Computed values

| Formula | Space group | System | Functional | Remark | Result | measured |
|---|---|---|---|---|---|---|
| Nb3W6Ta2Mo | Immm | external pressure of 3 GPa | PBEsol | - | calculated Eg 0.00 eV | - |
| V5Te8 | C2/m | - | PET-OMat-S (machine-learned potential) | - | enthalpy of formation -0.35 eV per atom | - |
| Ca4Bi2O | I4/mmm | - | GLLB-SC | - | hole effective mass (harmonic mean over directions) 0.253 m_e | - |
| TiZnIn2 | P4/mmm | - | LDA (VWN) | - | density of states within about 0.2 eV of the Fermi energy 0.339 states/eV per atom; Fermi-surface average of vF 5.767 10⁵ m/s | - |
| C2H6Hg2O6Te2 | C2/c | at 6 GPa | HSE06+D3 | - | volume per atom 10.4 A^3/atom | - |
| Na2TlInBr4 | P2/m | P2/m ordering, 62% unlike pairs | PBEsol | - | volume per atom 31.5 A^3/atom | - |
| V2TiSi2C5 | P3m1 | (0001)-plane biaxial strain: +1% | mBEEF | - | energy relative to the unstrained structure 2.783 meV/atom; average of the two in-plane principal stresses (tension taken as positive) 4.218 GPa | - |
| CH7Ga3O | P-1 | - | DD-r2SCANH | - | calculated direct band gap 5.046 eV | - |
| PbO2 | I41/amd | (100)-plane biaxial strain: +3% | HSE06 | - | volume per atom 16.2 A^3/atom | unstrained PbO2 (P42/mnm): volume 13.88 Å³/atom (diffraction) |
| Mn2TiS4 | Cm | (001)-plane biaxial strain: -1.6% | r²SCAN | - | d_max from S to its first coordination shell 2.619 angstrom; (001) out-of-plane strain 1.138 % | - |
| Ba2SrBr6 | P-62m | - | HSE06 | - | bulk modulus K 30 GPa | - |
| NdCuSn3 | I4mm | - | PBEsol | not the ground state | magnetic moment per atom 0.74 Bohr magnetons per atom | - |
| Hf5C4O | Immm | - | r²SCAN | - | θD^el 538.4 K | - |
| Ga2AlAs3 | I-4m2 | -1.2% biaxial strain in the (001) plane | HSE06@PBE | - | calculated direct band gap 1.728 eV | - |
| Si2H6Zn | P21/c | - | rVV10 | - | calculated direct band gap 2.740 eV | - |
| CsBrF6 | R-3m | - | AM05 | - | enthalpy of formation -1.62 eV per atom | - |
| SrMn2N3 | Cmcm | (010)-plane biaxial strain: -1.5% | r²SCAN | - | unit cell dimension a 7.346 angstrom; b-axis length 9.654 angstrom; lattice parameter c 4.609 angstrom; calculated density 4.867 g/cm^3; average nearest-neighbor distance 1.974 angstrom; minimum first-shell distance around Mn 1.758 angstrom | - |
| Sr2CdSb2 | Cmc21 | using the Ba2CdSb2 cell parameters | HSE12s | - | calculated direct band gap 0.965 eV | - |
| YZnSn2 | P4/nmm | - | r²SCAN | - | unit cell dimension a 4.337 angstrom; lattice parameter c 9.893 angstrom; calculated density 6.992 g/cm^3; average nearest-neighbor distance 2.948 angstrom | - |
| cubic KTaO3 | - | +2% biaxial (110) strain at constant perpendicular cell length | r²SCAN | - | calculated Eg 2.43 eV | unstrained KTaO3 (perovskite, Pm-3m): band gap 3.5 eV (approximate) |
| NiV2S4 | C2/m | - | MACE-MPA-0 (machine-learned potential) | - | volume per atom 14.8 A^3/atom | - |
| C6H16O4P2 | P-1 | - | LDA | doubtful | hole effective mass (harmonic mean over directions) 1.534 m_e | - |
| Zr2HfSn2Se10 | P3m1 | - | r2SCAN+rVV10 | - | hole effective mass (harmonic mean over directions) 0.312 m_e | - |
| In2Al2BP5 | Cm | - | HSE06 | - | unit cell dimension a 12.62 angstrom; b-axis length 3.814 angstrom; lattice parameter c 9.508 angstrom; calculated density 3.694 g/cm^3; average nearest-neighbor distance 2.251 angstrom; conventional unit cell angle β 118.0 deg | - |
| CoPd | Pmma | (001)-plane biaxial strain: -1.5% | PBEsol+SOC | - | density of states within about 0.2 eV of the Fermi energy 1.037 states/eV per atom; maximum local spin moment 1.880 Bohr magnetons; magnitude of the largest atomic orbital magnetic moment 0.083 Bohr magnetons | unstrained CoPd (phase not stated): ordered moment 2 μB (for Co, neutron diffraction) |
| PdN2F14 | I4/m | +1.5% biaxial strain in the (001) plane | PET-OMAD-S+D3(BJ) (machine-learned potential) | - | energy relative to the unstrained structure 0.400 meV/atom; average of the two in-plane principal stresses (tension taken as positive) 0.284 GPa | - |
| AgF2 | Cmce | (010)-plane biaxial strain: +1.5% | r2SCAN+D3(BJ) | - | volume per atom 14.1 A^3/atom | unstrained AgF2 (Pbca): volume 13.80 Å³/atom (diffraction) |
| TaMoMn | Imma | - | PBEsol | - | enthalpy of formation -0.06 eV per atom | - |
| HfPtVS6 | P312 | - | vdW-DF-C09 | - | magnetic moment per atom 0.11 Bohr magnetons per atom | - |
| trippkeite (CuAs2O4) | - | (110)-plane biaxial strain: +0.75% | r2SCAN+D3(BJ) | - | (110) out-of-plane strain -0.302 % | - |
| LaSnSbO6 | P-31m | - | r²SCAN | - | volume per atom 14.5 A^3/atom | - |
| ZrCr2MnO8 | Cm | - | r²SCAN | - | maximum local spin moment 2.524 Bohr magnetons | - |